{"formula": "monoclinic Co5Pd2", "sg": "C2/m", "xc": "GGA-PBEsol", "longitudinal speed of sound in a polycrystal [km/s]": 5.795, "transverse speed of sound in a polycrystal [km/s]": 2.969, "elastic Debye temperature [K]": 435.4}
{"formula": "Ca3Mg4La", "sg": "P4/mmm", "xc": "mBEEF", "density of states within about 0.4 eV of the Fermi level [states/eV per atom]": 0.882}
{"formula": "monoclinic Mg2Pb3S5", "sg": "C2/m", "case": "lead-site bismuth (BiPb) (site 1 of 2), site fraction 1/12", "xc": "r²SCAN+rVV10", "remark": "doubtful", "net spin moment of the cell [μB]": 0.334, "largest spin moment on one atom [μB]": 0.029}
{"formula": "monoclinic Ba4AgP", "sg": "P2/m", "xc": "r²SCAN", "density of states within about 0.4 eV of the Fermi level [states/eV per atom]": 0.936}
{"formula": "MgZnIn", "case": "(11-20) film, about 9 Å thick, with Sn for the outermost In", "xc": "GGA-PBEsol", "mean distance to the nearest neighbour [Å]": 2.824, "height between the outermost atoms [Å]": 7.775, "distance from a replaced site to the nearest atom of the rest of the film [Å]": 2.778}
{"formula": "(0 1 0)-oriented monoclinic InGa4As4Sb surface", "sg": "Cm", "case": "8.2 Å thick film", "xc": "HSE", "computed band gap [eV]": 1.55}
{"formula": "orthorhombic Ti15In6Bi2As", "sg": "Fmmm", "xc": "PET-OMAD-S (machine-learned potential)", "energy of formation [eV per atom]": -0.24}
{"formula": "(1 0 0)-oriented tetragonal LiSrBi surface", "sg": "P4/nmm", "case": "12.0 Å thick film", "xc": "GGA-PBEsol", "mean distance to the nearest neighbour [Å]": 2.975, "distance between the film's outermost nuclei [Å]": 9.870, "shortest distance between two atoms [Å]": 2.709}
{"formula": "(10-10)-oriented trigonal Sc2Au3In surface", "sg": "P-3m1", "case": "4.1 Å thick film", "xc": "HSE", "work function [eV]": 3.67}
{"formula": "hexagonal CdZn2S3", "sg": "P6_3mc", "case": "zinc-site aluminum (AlZn) (site 2 of 2), site fraction 1/16", "xc": "HSE", "remark": "doubtful: it includes the strain energy of another functional's geometry", "substitution energy [eV]": 1.08}
{"formula": "(1 0 1)-oriented tetragonal Sc3Ru2Al surface", "sg": "P4/mmm", "case": "6.1 Å thick film", "xc": "GGA-PBEsol", "surface energy [J/m²]": 2.05}
{"formula": "(0 0 1)-oriented orthorhombic scandium sesquisulfide surface", "sg": "Fddd", "case": "5.5 Å thick film", "xc": "HSE", "ionization potential [eV]": 6.01}
{"formula": "(0 1 0)-oriented orthorhombic Mn5Ga6 surface", "sg": "Immm", "case": "9.2 Å thick film", "xc": "r²SCAN", "computed band gap [eV]": 0.00}
{"formula": "Pd6NiCu", "sg": "P4/mmm", "case": "Al substituting for Ni, 1 in 4", "xc": "GGA-PBEsol", "density of states within about 0.4 eV of the Fermi level [states/eV per atom]": 1.282, "spin polarisation near the Fermi level [%]": -15.53, "net spin moment of the cell [μB]": 2.656, "largest spin moment on one atom [μB]": 0.574}
{"formula": "A15 V3Pt", "case": "platinum-site cadmium (Cd_Pt), site fraction 1/8", "xc": "HSE", "density of states within about 0.4 eV of the Fermi level [states/eV per atom]": 0.759}
{"formula": "(0 1 0)-oriented monoclinic Ca2Cu2Sn surface", "sg": "C2/c", "case": "5.6 Å thick film", "xc": "HISS", "remark": "doubtful: it includes the strain energy of another functional's geometry", "surface energy [J/m²]": 0.78}
{"formula": "(11-20)-oriented rhombohedral Ta2RuCoSi2 surface", "sg": "R-3m", "case": "3.9 Å thick film", "xc": "HSE", "work function [eV]": 4.02}
{"formula": "monoclinic barium pyrovanadate", "sg": "C2/m", "case": "barium-site yttrium (Y_Ba), 25% Y doping", "xc": "TASK", "computed widest gap near the Fermi level [eV]": 3.808, "computed gap between filled and empty levels [eV]": 0.000, "experiment": "undoped Ba2V2O7 (P-1): band gap 3.09 eV (powder, UV-visible absorption edge)"}
{"formula": "Hf2VSe3Te3", "sg": "Cm", "case": "sheet, 2 layers", "xc": "vdW-DF-cx", "computed band gap [eV]": 0.00}
{"formula": "Sr2SnO4", "sg": "P42/ncm", "case": "Mn substituting for Sn, 1 in 4", "xc": "r²SCAN", "remark": "doubtful", "computed widest gap near the Fermi level [eV]": 1.891, "computed gap between filled and empty levels [eV]": 1.891, "experiment": "undoped Sr2SnO4 (Cmce): optical gap 4.6 eV (roughly, at an unstated temperature, by optical absorption)"}
{"formula": "monoclinic BaIn2O4", "sg": "P2_1/m", "xc": "HSE", "lattice constant a [Å]": 6.373, "lattice constant b [Å]": 4.349, "lattice constant c [Å]": 8.076, "density [g/cm³]": 6.518, "mean distance to the nearest neighbour [Å]": 2.236, "β of the conventional cell [°]": 101.2}
{"formula": "tetragonal In2Al2PAs3", "sg": "P-4m2", "xc": "r²SCANh", "computed widest gap near the Fermi level [eV]": 1.845, "computed gap between filled and empty levels [eV]": 1.845}
{"formula": "(1 0 0)-oriented tetragonal UPTe surface", "sg": "I4/mmm", "case": "4.0 Å thick film", "xc": "HISS", "remark": "doubtful", "work function [eV]": 4.72}
{"formula": "HfPtGe", "sg": "P31m", "case": "neutral Hf vacancy, 27-atom cell, from the pure elements", "xc": "GGA-PBEsol", "defect formation energy [eV]": 2.52}
{"formula": "tetragonal ZrNbGe2Sb2", "sg": "P4mm", "xc": "GGA-PBEsol", "density of states within about 0.4 eV of the Fermi level [states/eV per atom]": 0.304}
{"formula": "rhombohedral CaGe2P2", "sg": "R-3m", "case": "germanium-site tin (SnGe), site fraction 1/14", "xc": "r²SCAN+rVV10", "density of states within about 0.4 eV of the Fermi level [states/eV per atom]": 0.101}
{"formula": "tetragonal Ti2In3", "sg": "P4/m", "case": "titanium-site zirconium (ZrTi), site fraction 1/12", "xc": "r²SCAN", "lattice constant a [Å]": 6.783, "lattice constant c [Å]": 4.335, "mean distance from the doped site to its 12 nearest neighbours [Å]": 3.089, "change in volume per atom [%]": 1.046}
{"formula": "rhombohedral RbK3In4Sb4H4", "sg": "R3m", "xc": "r²SCAN", "mean electron mass [electron masses]": 0.09}
{"formula": "(10-10)-oriented trigonal ScIn2N3 surface", "sg": "P-3m1", "case": "5.6 Å thick film", "xc": "r²SCAN", "computed band gap [eV]": 0.00}
{"formula": "monoclinic Al3PAs2", "sg": "Pm", "case": "phosphorus-site tellurium (TeP) (site 1 of 2), site fraction 1/8", "xc": "TM", "remark": "doubtful: it includes the strain energy of another functional's geometry", "substitution energy [eV]": 1.22}
{"formula": "tetragonal SrNiAgGe", "sg": "P4/nmm", "xc": "PET-OMat-S (machine-learned potential)", "volume [Å³ per atom]": 22.3}
{"formula": "(1 0 0)-oriented tetragonal NaBTiO4 surface", "sg": "I-4", "case": "4.9 Å thick film", "xc": "r²SCAN", "electron affinity [eV]": 1.55}